First-principles data

* CdBeSeTe [P3m1, #156]: PET-OMat-S (machine-learned potential) V/N 26.2 Å³ per atom
* Ge2Sn2SSe3 [Pmm2, #25]: HISS V/N 25.0 Å³ per atom
* Hf2ZrNbN4 [P-6m2, #187]: PET-MAD-S 1.6 (machine-learned potential) V/N 11.4 Å³ per atom
* Mg2SiGeAs4 [I-4, #82]: DFT (r2SCAN) V/N 24.0 Å³ per atom
* Cd3ZnTe4 [P-43m, #215]: PET-MAD-S 1.6 (machine-learned potential) V/N 33.4 Å³ per atom
* HfZrTi2N2 [Pm]: hybrid DFT (HSE06) V/N 13.9 Å³ per atom
* Bi2Si2O7 [C2/m, #12]: mBEEF V/N 14.0 Å³ per atom
* Zr4Ag3In [P4/mmm, #123]: BEEF-vdW V/N 20.8 Å³ per atom
* tin(IV) oxide [P1, #1]: DFT (PBEsol) V/N 26.9 Å³ per atom [observed: SnO2 (P42/mnm): volume 11.92 Å³/atom (diffraction)]
* ZrGaSe [P4/nmm, #129]: DFT (LDA) V/N 18.3 Å³ per atom
* Sn2Si3C3 [Pm, #6], ε_biax = +1% in the (100) plane: DFT (PBEsol) V/N 15.1 Å³ per atom
* AlIn3Te4 [Pm-3m, #221]: DFT (PBEsol) V/N 28.0 Å³ per atom
* BaMg6In2 [P4/mmm, #123]: PBEsol+U V/N 26.2 Å³ per atom
* In3AlP4 [P-4m2, #115]: PET-OMat-S (machine-learned potential) V/N 24.9 Å³ per atom
* BeMg3Se2Te2 [Pmm2]: hybrid DFT (HSE06) V/N 27.1 Å³ per atom
* Zn3Al [C2/m, #12]: SevenNet-0 (machine-learned potential) V/N 15.5 Å³ per atom